Computed values

(10-10) hexagonal close-packed yttrium surface, 6.2 Å film / PBEsol / density of states within about 0.2 eV of the Fermi level 1.516 states/eV per atom
hexagonal gallium telluride / HSE06@PBE / computed band gap 0.59 eV; vs experimental value: GaTe (P63/mmc): smallest direct gap 1.45 eV (film, optical transmission)
lanthanum antimonide (LaSb), (001) slab, about 13 Å thick / PBE / computed band gap 0.00 eV
(110) tetragonal silver gallium sulfide surface, 4.1 Å film / PBE+D3(BJ) (remark: doubtful: it includes the strain energy of another functional's geometry) / surface energy 0.50 J/m2
(001) β-molybdenum digermanide surface, 12.3 Å film / PBE / density of states within about 0.2 eV of the Fermi level 0.624 states/eV per atom
CdI2-type magnesium chloride, neutral missing Cl atom (v(Cl)), under +1% of biaxial strain in the (0001) plane, 72-atom cell / r²SCAN+D4 / computed widest gap near the Fermi level 3.512 eV / computed gap between filled and empty levels 1.498 eV; vs experimental value: undoped MgCl2 (R-3m): band gap 9.2 eV
SnGe3Se2S2 (Pm) / rev-vdW-DF2 / lattice constant a 4.323 Å / lattice constant b 3.874 Å / lattice constant c 10.99 Å / density 5.040 g/cm³ / mean distance to the nearest neighbour 2.510 Å / mean distance from Se to its 3 nearest neighbours 2.649 Å
tetragonal lanthanum silver oxysulfide (LaAgOS) (P4/nmm, #129), (100) facet, 8.1 Å film / HSE06@PBE / computed smallest direct gap 2.278 eV
(100) tetragonal ZrCuSi₂ surface (P4/nmm, #129), 5.5 Å film / PBEsol / work function 4.32 eV
trigonal ordered Hg₀.₅Zn₀.₅S (P3m1, #156), neutral antisite Hg on the Zn sublattice (Hg(Zn)), 36-atom cell, from the pure elements / PBE / formation energy 1.17 eV
(11-20) trigonal NiZnInSb surface (P3m1, #156), 8.5 Å film / LDA / density of states within about 0.2 eV of the Fermi level 0.631 states/eV per atom
rock-salt CrN (Fm-3m), (110) surface, 4.3 Å film / RPBE (remark: not the ground state; doubtful) / net magnetic moment 1.10 μB/atom
C40 CrSi2 (P6222), (0001) surface, 6.4 Å film / PBEsol (remark: doubtful: it includes the strain energy of another functional's geometry) / surface energy 2.31 J/m2
(100) orthorhombic ordered CdS₀.₈Se₀.₂ surface (Imm2, #44), 6.2 Å film / PBE / electron affinity 4.04 eV
(11-20) hexagonal NiFe surface (P-6m2, #187), 6.2 Å film / PBEsol / mean distance to the nearest neighbour 2.408 Å / distance between the film's outermost nuclei 4.897 Å / shortest distance between two atoms 2.396 Å
(10-10) wurtzite magnesium selenide surface (P6₃mc, #186), 7.3 Å film / PBE+D3(BJ) (remark: doubtful: it includes the strain energy of another functional's geometry) / surface energy 0.57 J/m2
B4N3P (P3m1), (11-20) surface, 4.0 Å film / LDA / computed smallest direct gap 0.202 eV
Pt4SiGe (I41/amd) / PET-OMat-S (machine-learned potential) / shear modulus (Hill average) 53.41 GPa / Young's modulus (Hill average) 146.1 GPa / highest zone-centre vibration of the computed cell 362.9 cm⁻¹ / energy of mixing from Pt2Si and Pt2Ge in the I4/mmm structure 9.224 meV/atom
gallium phosphide (GaP), (110) facet, 9.6 Å film / PBEsol / surface energy 0.89 J/m2; vs experimental value: surface energy 1.9 J/m² (zinc-blende, (110) face)
(001) monoclinic Ni₃Ga₄ surface (C2/m, #12), 4.6 Å film / PBEsol / surface energy 1.34 J/m2
MgAg3 (I4/mmm), (100) surface, 8.1 Å film / PBE (remark: doubtful) / density of states within about 0.2 eV of the Fermi level 0.311 states/eV per atom
(100) orthorhombic Cs₂ZrPAs surface (Immm, #71), 10.4 Å film / SevenNet-l3i5 (machine-learned potential) / surface energy 0.27 J/m2
L12 ZrIr₃ (Pm-3m, #221) / PW91 (remark: doubtful: it includes the strain energy of another functional's geometry) / formation energy -0.75 eV/atom
tetragonal Cu₂TlInSe₄ (I-4, #82), Zn atom occupying a Cu lattice site (Zn(Cu)) (site 2 of 2), 1 in 8 / PET-OMat-S (machine-learned potential) / substitution energy -0.66 eV
molybdenum (Mo), (111) slab, about 10 Å thick, with Ag for the outermost Mo / PBEsol / computed band gap 0.00 eV
trigonal ordered CdCl₁.₅Br₀.₅ (P3m1, #156), S atom occupying a Br lattice site (S(Br)), 1 in 4 / PBEsol+D3(BJ) / net spin moment of the cell 1 μB / largest spin moment on one atom 0.562 μB
rhombohedral ordered ZnSe₀.₅Te₀.₅ (R3m, #160), neutral missing Te atom (v(Te)), under +0.5% of biaxial strain in the (0001) plane ({111} on the underlying cubic axes), 28-atom cell, from the pure elements / r2SCAN (remark: doubtful: it includes the strain energy of another functional's geometry) / formation energy 2.86 eV
trigonal In₂CO (P3m1, #156), N atom occupying an O lattice site (N(O)), 1 in 9 / PBE / lattice constant a 3.680 Å / lattice constant c 5.802 Å / mean distance from the doped site to its 4 nearest neighbours 2.208 Å / change in volume per atom -0.279 %
α-PbO2-type GeO2 (Pbcn) / PBEsol / density 6.271 g/cm³ / mean distance to the nearest neighbour 1.875 Å / lattice constant a 4.326 Å / lattice constant b 5.346 Å / lattice constant c 4.792 Å / mean distance from Ge to its 6 nearest neighbours 1.902 Å; vs experimental value: GeO2 (tetragonal, P42/mnm): density 6.239 g/cm³ (298 K)
CaF2-type nickel disilicide / LAK (remark: doubtful) / density of states within about 0.4 eV of the Fermi level 0.256 states/eV per atom
orthorhombic LaB₄C₂ (Amm2, #38), Cl atom occupying a C lattice site (Cl(C)), 1 in 8 / PBEsol+D3(BJ) / density of states within about 0.4 eV of the Fermi level 0.134 states/eV per atom
tetragonal HfZrTi₂O₈ (I-4, #82) / PBE / mean electronic relative permittivity 5.891